| formula | space group | system | method | remark | result | measured |
|---|---|---|---|---|---|---|
| YCoSi | P4/nmm | - | GGA-PBEsol | - | mean density of states in a window of roughly ±0.2 eV centred on EF 0.953 states/eV per atom; spin polarization around the Fermi energy 8.45 %; Voigt–Reuss–Hill shear modulus 54.29 GPa; E_Hill 138.2 GPa; elastic stiffness c11 190.2 GPa; elastic stiffness c12 52.22 GPa | - |
| intermetallic YScPdPt | Amm2 | - | GGA-PBEsol | - | mean density of states in a window of roughly ±0.2 eV centred on EF 0.672 states/eV per atom; mean Fermi velocity ⟨vF⟩ 4.169 10⁵ m/s; Voigt–Reuss–Hill shear modulus 33.69 GPa; E_Hill 91.66 GPa; intraband plasma frequency ωp (isotropic average) 4.254 eV; orientationally averaged ρλ figure of merit 13.05 10⁻¹⁶ Ω m² | - |
| La₂Ni₃Ge (lanthanum nickel germanide) | P6̄m2 | -1% biaxial strain parallel to (0001) | LDA | - | mean density of states in a window of roughly ±0.2 eV centred on EF 0.665 states/eV per atom; strain energy per atom 2.254 meV/atom; average of the two in-plane principal stresses (tension taken as positive) -1.979 GPa | - |
| Al | Fm-3m | +2.25% shear strain between [001] and [110] | r²SCAN | - | mean density of states in a window of roughly ±0.2 eV centred on EF 0.349 states/eV per atom; mean Fermi velocity ⟨vF⟩ 15.37 10⁵ m/s; intraband plasma frequency ωp (isotropic average) 12.35 eV; orientationally averaged ρλ figure of merit 5.401 10⁻¹⁶ Ω m²; strain energy per atom 1.317 meV/atom; shear stress τ 1.249 GPa | unstrained Al (Fm-3m): plasma energy 14.98 eV, product of resistivity and mean free path 7.6 10⁻¹⁶ Ω m² (single crystal, by Fuchs' model, residual resistivity against thickness) |
| Ni2In-type MnCoGe | - | under uniaxial strain of +3% in the [112̄0] direction, other dimensions fixed | GGA-PBEsol | - | mean density of states in a window of roughly ±0.2 eV centred on EF 0.766 states/eV per atom; spin polarization around the Fermi energy -5.73 %; highest spin magnetic moment among all atomic sites 2.543 μ_B; strain energy per atom 10.93 meV/atom; applied uniaxial stress (σ > 0 for tension) 9.348 GPa | MnCoGe (hexagonal Ni2In-type, P63/mmc): ordered moment 2.4 μB (for Mn, NMR) |
| In₂AlGaSe₄ (indium aluminum gallium selenide) | C2 | at the lattice parameters of In₂AlGaS₄ | HSE06 | - | mean density of states in a window of roughly ±0.2 eV centred on EF 0.027 states/eV per atom | - |
| intermetallic ScPdNi₄ | F4̄3m | ε_[110] = -1.5%, uniaxial | HSE06 | - | mean density of states in a window of roughly ±0.2 eV centred on EF 0.745 states/eV per atom; strain energy per atom 1.736 meV/atom; applied uniaxial stress (σ > 0 for tension) -3.144 GPa | - |
| AgAuCuZn | Pmmm | on the lattice of RhAuCuZn | HSE06 | - | mean density of states in a window of roughly ±0.2 eV centred on EF 0.239 states/eV per atom; mean Fermi velocity ⟨vF⟩ 10.87 10⁵ m/s | - |
| NiAs-type ScTe | P6₃/mmc | ε_[11̄00] = -1%, uniaxial | AM05 | - | mean density of states in a window of roughly ±0.2 eV centred on EF 0.834 states/eV per atom; mean Fermi velocity ⟨vF⟩ 3.014 10⁵ m/s | - |
| L12 TaRh₃ | - | ε_[110] = -2.4%, uniaxial | HSE06 | - | mean density of states in a window of roughly ±0.2 eV centred on EF 0.333 states/eV per atom; mean Fermi velocity ⟨vF⟩ 7.071 10⁵ m/s; strain energy per atom 12.90 meV/atom; applied uniaxial stress (σ > 0 for tension) -12.40 GPa | - |
| intermetallic FeCo₄Mn | P6/mmm | under uniaxial strain of +2.4% in the [0001] direction, other dimensions fixed | PBEsol+SOC | doubtful | mean density of states in a window of roughly ±0.2 eV centred on EF 0.984 states/eV per atom; highest spin magnetic moment among all atomic sites 2.963 μ_B; largest magnitude of the atomic orbital moment μL 0.047 μ_B | - |
| intermetallic Au₄Ni₃ | I4/mmm | - | GGA-PBEsol | - | mean density of states in a window of roughly ±0.2 eV centred on EF 0.916 states/eV per atom; spin polarization around the Fermi energy -36.93 %; Voigt–Reuss–Hill shear modulus 37.86 GPa; E_Hill 106.5 GPa; elastic stiffness c11 228.4 GPa; elastic stiffness c12 167.6 GPa | - |
| Zr2Pd2Ag2InAl | P-4m2 | - | r²SCAN | - | mean density of states in a window of roughly ±0.2 eV centred on EF 0.392 states/eV per atom | - |
| intermetallic MgScZr₂ | Pmm2 | - | SCAN | - | mean density of states in a window of roughly ±0.2 eV centred on EF 0.929 states/eV per atom; mean Fermi velocity ⟨vF⟩ 2.416 10⁵ m/s | - |
| La₃Sb₂Se | P3̄m1 | - | HSE12s+SOC | doubtful: the k-mesh, or the interpolation on it, may be too coarse | mean density of states in a window of roughly ±0.2 eV centred on EF 0.314 states/eV per atom | - |
| Rh2GaGe | Fm-3m | on the lattice of Co2GaGe | revTPSS | - | mean density of states in a window of roughly ±0.2 eV centred on EF 0.804 states/eV per atom; mean Fermi velocity ⟨vF⟩ 2.968 10⁵ m/s | - |